Calculations on double perovskite Ca2LuTaO6 with r2SCAN+rVV10 yield a calculated density of 6.97 g cm⁻³, a decomposition energy (negative if stable) of -14 meV per atom and a cohesive energy of the solid of 6.98 eV atom⁻¹.
Calculations on Al1 Ge1 H1 Sr1 [P-3m1] with r2SCANh yield a ΔH_f of -0.61 eV atom⁻¹.
With PBE, we obtain for B2 C1 U1 [R-3m] a volume per atom of 11.0 Å³/atom.
With r2SCAN+rVV10, we obtain for CaS·2H2O [P4mm] a magnetic moment of 0.00 μ_B/atom.
With r²SCAN, we obtain for the Yb-Pt compound Yb2Pt3 [R-3m] a calculated density of 15.16 g cm⁻³, a decomposition energy (negative if stable) of 179 meV per atom, a cohesive energy of the solid of 5.19 eV atom⁻¹ and a total DOS at the Fermi energy of 1.36 per eV per atom.
Calculations on LuZnSi (lutetium zinc silicide) [I4_1md] with r²SCAN yield a bulk modulus B_0 of 98 GPa.
Calculations on the La-Ir-Pb compound LaIr4Pb [F-43m] with r²SCAN yield a ΔH_f of -0.27 eV atom⁻¹.
Calculations on I1 La1 Te1 [Pmmn] with r2SCAN+D4 (remark: the crystal is unstable) yield an energy required to release solid I of 1.67 eV atom⁻¹.
With PBE, we obtain for HfSiO4 [P6422] a calculated density of 5.70 g cm⁻³, a decomposition energy (negative if stable) of 227 meV per atom and a cohesive energy of the solid of 6.82 eV atom⁻¹. In experiments on HfSiO4 (phase not stated), the density is 6.97 g/cm³.
Calculations on CoV2O6 [P-1] with r2SCAN+U yield a maximum local moment m_max of 2.57 μ_B, a spontaneous magnetization of 0.00 T and an energy of the lowest non-ferromagnetic order relative to the ferromagnetic state of -4 meV per magnetic atom. In experiments on CoV2O6 (C2/m), the ordered moment is 4.77 μB (for Co, 4 K, neutron powder diffraction) and the saturation moment per atom is 0.5 μB (powder, in a saturating field, 2 K, SQUID-VSM).
Calculations on WF3 (tungsten fluoride) [R-3c] with r2SCAN+U+rVV10 yield a magnetic moment of 0.00 μ_B/atom.
Calculations on Cd2 O3 Ra3 S2 [R3m] with HSE06 yield a theoretical electronic band gap of 2.59 eV.
Calculations on Fe3GaO6 (iron gallium oxide) [Pna2_1] with r2SCAN+U yield a calculated density of 5.22 g cm⁻³ and a decomposition energy (negative if stable) of 15 meV per atom.
Calculations on SrCu4As2 (strontium copper arsenide) [R-3m] with LDA yield a ΔH_f of -0.37 eV atom⁻¹.
With r2SCAN+rVV10, we obtain for K2 Nb4 O17 Rb2 V2 [P-3m1] a magnetic moment of 0.00 μ_B/atom.
With r2SCAN+U, we obtain for Lu4CuFe3O12 (lutetium copper iron oxide) [P-1] a volume per atom of 10.8 Å³/atom.
Calculations on LiF (lithium fluoride) [P6_3/mmc] with HSE06 yield a theoretical electronic band gap of 9.90 eV. In experiments on LiF (Fm-3m), the band gap is 14.2 eV.
With r²SCAN, we obtain for the Sr-Ag-Bi compound SrAgBi [P6_3mc] a calculated density of 7.41 g cm⁻³, a cohesive energy of the solid of 3.04 eV atom⁻¹ and a total DOS at the Fermi energy of 0.01 per eV per atom.
Calculations on LiGdTi2O6 (lithium gadolinium titanium oxide) [P2_1/m] with r2SCAN+U yield a calculated density of 5.46 g cm⁻³ and a decomposition energy (negative if stable) of 40 meV per atom.
Calculations on KNaO (potassium sodium oxide) [P-1] with a learned potential, which relaxed it where DFT didn't yield a V (MLIP-relaxed) of 18.13 Å³/atom, a ML-potential formation energy at its own relaxed geometry of -1.264 eV atom⁻¹ and a MLIP E_hull (MLIP-relaxed structure) of 46 meV per atom.
Calculations on UIrO6 (uranium iridium oxide) [R-3] with r²SCAN yield a bulk modulus B_0 of 32 GPa.
With r2SCAN+rVV10, we obtain for RbCu3Br4 (rubidium copper bromide) [P2] a volume per atom of 27.2 Å³/atom.
With r²SCAN, we obtain for Th3NiSi (thorium nickel silicide) [Pmc2_1] a calculated density of 10.51 g cm⁻³, a cohesive energy of the solid of 5.85 eV atom⁻¹ and a total DOS at the Fermi energy of 0.926 per eV per atom.
Calculations on Be1 N4 P2 [P2_1/m] with PBE yield a shear elastic modulus of 121 GPa and an elastic modulus of 300 GPa.
With r²SCAN, we obtain for Cs3Mg2F7 (cesium magnesium fluoride) [I4/mmm] a ΔH_f of -3.39 eV atom⁻¹.
Calculations on the Sc-Pt-Sn compound Sc2Pt3Sn3 [P6_3/mcm] with PBE yield a ΔH_f of -0.83 eV atom⁻¹.
With r²SCAN, we obtain for Ba2ScPaO6 (barium scandium protactinium oxide) [C2/m] a ΔH_f of -3.65 eV atom⁻¹.
Calculations on Li1 O6 Sb1 Sr3 [R-3c] with r²SCAN yield a ΔH_f of -2.62 eV atom⁻¹.
Calculations on Br2 Hg3 Te2 [I2_13] with r2SCAN+rVV10 yield a volume per atom of 31.4 Å³/atom. In the lab, it shows a volume of 31.01 Å³/atom (diffraction).
With r²SCAN, we obtain for LiRu2ZnP2 (lithium ruthenium zinc phosphide) [P4mm] a magnetic moment of 0.00 μ_B/atom.
With r²SCAN, we obtain for the Y-Zr-Cu-Ga compound YZr2CuGa2 [Cmcm] a calculated density of 6.52 g cm⁻³, a decomposition energy (negative if stable) of 41 meV per atom and a total DOS at the Fermi energy of 0.70 per eV per atom.
Calculations on WFeB (tungsten iron boride) [Pnma] (nonmagnetic calculation) with r²SCAN yield a calculated density of 13.63 g cm⁻³, a cohesive energy of the solid of 6.47 eV atom⁻¹ and a total DOS at the Fermi energy of 0.93 per eV per atom.